Computed values

PBEsol predicts that InAlO3 in R3c (on the lattice of ScAlO3) has a reciprocal of the direction-averaged inverse hole effective mass of 2.384 m_e. PBE gives PbZnTe2 in R-3m a density of states N(E) averaged over approximately E_F ± 0.2 eV of 0.191 states/eV per atom and a mean Fermi velocity ⟨v_F⟩ of 5.973 10⁵ m/s. PET-MAD-S 1.6 (machine-learned potential) predicts that Ge2 Ni1 Zn1 Zr2 in Immm (under biaxial strain of -2.4% in the (010) plane) has an atomic volume of 15.9 A^3/atom. r2SCAN+rVV10 predicts that Co3 Ni1 Si8 in C2/m (under uniaxial strain of -2.4% in the [001] direction) has a theoretical bandgap energy of 0.00 eV. r2SCAN+D3(BJ) gives Pt1 Ta1 Te4 in P2/m a crystal density of 8.920 g/cc, a mean nearest-neighbor separation of 2.729 angstrom, a cell length a of 6.158 angstrom, a unit-cell edge length b of 3.878 angstrom, a unit-cell parameter c of 6.910 angstrom and a β (conventional cell) of 90.73 °. PBE predicts that B2 TiAu in Pm-3m has an elastic tensor component C12 of 126.7 GPa, an elastic tensor component C44 of 66.73 GPa, a maximum site-projected spin moment of 0.725 μ_B and a ν (Hill average) of 0.384. As measured, TiAu (orthorhombic Pmma) has an ordered moment of 0.15 μB (for Ti, neutron diffraction). PBE gives caesium dihydrogen arsenate (CsH₂AsO₄) in P2₁ (remark: doubtful) a reciprocal of the direction-averaged inverse hole effective mass of 7.039 m_e. r²SCAN gives ordered CuIn₀.₅Al₀.₅O₂ in P-31m (remark: doubtful: it includes the strain energy of another functional's geometry) an energy relative to the P-3m1 ordering of -59.25 meV per atom. PBEsol predicts that epsilon-iron monosilicide has a cell length a of 4.423 angstrom, a crystal density of 6.444 g/cc, a mean nearest-neighbor separation of 2.269 angstrom, a shortest Fe–X distance (X in the first shell) of 2.269 angstrom and a distance from iron to the furthest atom in its first coordination sphere of 2.713 angstrom. Experimentally, it has a = 4.495 Å (cubic B20, X-ray diffraction) and a density of 6.21 g/cm³ (cubic). LDA gives Co1 Fe1 Ni1 Pt1 in Pmmm (under biaxial strain of -1.6% in the (010) plane) a density of states N(E) averaged over approximately E_F ± 0.2 eV of 0.772 states/eV per atom, a mean Fermi velocity ⟨v_F⟩ of 3.600 10⁵ m/s, a DOS spin polarization near E_F of -32.92 % and a maximum site-projected spin moment of 2.728 μ_B. rev-vdW-DF2 predicts that ordered W₀.₅Mo₀.₅Se₂ in P-6m2 has a lowest ω_opt(Γ) (< 0 if imaginary) of 24.06 1/cm. PBEsol gives Mg3 S1 Se1 Te1 in P3m1 a reciprocal of the direction-averaged inverse hole effective mass of 0.487 m_e, an isotropic shear modulus μ (Hill approximation) of 13.79 GPa, a Hill-averaged Young's modulus of 37.53 GPa, an elastic tensor component C11 of 65.61 GPa and an elastic tensor component C12 of 37.18 GPa. RPBE predicts that 4H-carborundum in P6₃mc has an atomic volume of 10.7 A^3/atom. Experimentally, SiC (R3m) has a volume of 10.33 Å³/atom (diffraction). PBEsol gives MoFeNi2P2 in Amm2 (+1% biaxial strain in the (001) plane) a theoretical bandgap energy of 0.00 eV. PBEsol predicts that Al1 Cr1 Fe2 in Fm-3m (remark: doubtful) has a magnetic moment per atom of 0.23 μ_B/atom. When Al1 Cr1 Fe2 (Fm-3m) is measured, the saturation moment per atom is 0.417 μB (L2_1). PBEsol predicts that Na2 Os1 Se4 in P-62m (remark: doubtful: it includes the strain energy of another functional's geometry) has a formation energy per atom of -0.33 eV per atom. HSE06 gives a nanosheet of Al1 Br6 Cr1 (fixed CrFeBr₆ cell) an E_vac − E_CBM of 4.37 eV. LDA predicts that Ca1 F6 Rb2 Zn1 in P4/mmm has a formation energy per atom of -3.37 eV per atom. PBE predicts that a nanosheet of Br4 Cd1 Co1 has a cell length a of 3.902 angstrom, a unit-cell edge length b of 6.860 angstrom, a mean nearest-neighbor separation of 2.651 angstrom, a thickness excluding van der Waals radii of 3.032 angstrom, a shortest Cd–X distance (X in the first shell) of 2.790 angstrom and a distance from cadmium to the furthest atom in its first coordination sphere of 2.802 angstrom. HSE03 predicts that cubic LaAlO3 in Pm-3m (-1% biaxial strain in the (111) plane) has a theoretical bandgap energy of 4.57 eV. Experimentally, unstrained LaAlO3 (amorphous) has a band gap of 5.6 eV. PBEsol gives YGaAl4N6 in Cm (+4.5% biaxial strain in the (100) plane, other dimensions held) a theoretical bandgap energy of 2.10 eV. PBE predicts that NiAl3 in Cmmm has a crystal density of 4.069 g/cc, a mean nearest-neighbor separation of 2.626 angstrom, a cell length a of 5.252 angstrom, a unit-cell edge length b of 7.570 angstrom, a unit-cell parameter c of 2.867 angstrom and a mean distance d_avg of the 12 nearest atoms from the Ni site of 2.724 angstrom. Experimentally, NiAl3 (ε, Pnma) has a density of 3.95 g/cm³. PBE gives ordered Ge₀.₅Sn₀.₅Se₂ in Imma an atomic volume of 26.0 A^3/atom. AM05 predicts that strontium hydride fluoride (SrHF) in F-43m (under biaxial strain of -1.5% in the (001) plane) has an atomic volume of 15.9 A^3/atom.